Calculated properties

| compound | symmetry | system | functional | result | observed |
|---|---|---|---|---|---|
| TiSeS | Pnma | (001) surface | r2SCAN+rVV10 | surface energy σ 0.2 J/m^2 | - |
| Ca8Ni15AlO24(O2)8 | Pm | - | r2SCAN+U | density 3.78 g/cm^3; decomposition energy (negative if stable) 123 meV per atom | - |
| gallium sesquisulfide (Ga$_2$S$_3$) | Cmc2$_1$ | - | r2SCAN meta-GGA | volume 22 Å3/atom | Ga2S3 (Cc): volume = 21.34 Å³/atom (294 K, diffraction) |
| CsLiMg6(BF4)14 | P-3 | - | r2SCAN meta-GGA | volume 16 Å3/atom | - |
| MgNi8Zn11Ge4 | Cm | - | r2SCAN+rVV10 | shear modulus μ 47 GPa; Young's modulus 126 GPa | - |
| ScGa2RhO6 | P21/m | (100) surface | r2SCAN meta-GGA | E$_{vac}$ − E$_{VBM}$ 5.2 eV | - |
| CsCu$_3$S$_2$ | P$\bar{3}$m1 | (0001) slab | r2SCAN+rVV10 | E$_{vac}$ − E$_{VBM}$ 2.7 eV | - |
| FeCo | Fd-3m | (111) surface | r2SCAN meta-GGA | vacuum work function 4.0 eV | - |
| ReRu$_2$Ir | Cmcm | - | r2SCAN meta-GGA | rms group velocity of electrons at the Fermi energy 5.66 10⁵ m/s; ω$_p$ (E ∥ a) 5.91 eV; ħω_p,b 5.87 eV; c-axis plasma energy ħω_p 4.80 eV | - |
| TlCo2O4 | P21/m | - | r2SCAN meta-GGA | enthalpy of formation -1.2 eV/atom | - |
| KHf$_2$S$_4$ | P2$_1$/m | (1 2 $\bar{2}$) slab | GGA-PBEsol | vacuum work function 3.6 eV | - |
| Fe$_2$CoSn$_3$ | Cmmm | H interstitial defect | r2SCAN meta-GGA | binding energy for single-H insertion 0.09 eV; relaxation volume Ω$_{rel}$ of an interstitial hydrogen atom 0.0 Å3; change in total cell magnetisation on addition of one hydrogen atom -0.43 Bohr magnetons; decrease in total magnetic moment on adding one H atom 0.43 Bohr magnetons | - |
| Ag2ZnSiS4 | I-4 | - | r2SCAN+rVV10 | magnetic moment per atom 0.0 μB/atom | - |
| BiInSn6Te8 | Fm-3m | - | r2SCAN meta-GGA | shear modulus μ 29 GPa; Young's modulus 70 GPa | - |
| Hf$_2$In$_2$N | P$\bar{3}$m1 | - | a learned potential, on slabs that it relaxed and DFT didn't | Wulff-averaged surface energy from slabs optimized by a machine learning interatomic potential without DFT relaxation 1.13 J/m^2; fractional contribution of the dominant facet family to the Wulff surface area, using MLFF-relaxed rather than DFT-relaxed slabs 42 %; equilibrium morphology flatness from MLFF-optimised slabs without DFT re-optimisation 1.17; equilibrium crystal shape (ECS) elongation from MLFF-relaxed slabs without DFT relaxation 1; Wulff shape sphericity (MLIP-relaxed slabs, no DFT relaxation) 0.90 | - |
| K$_2$HfO$_3$ | Cmcm | (2 2 1) slab | r2SCAN meta-GGA | surface energy σ 0.6 J/m^2 | - |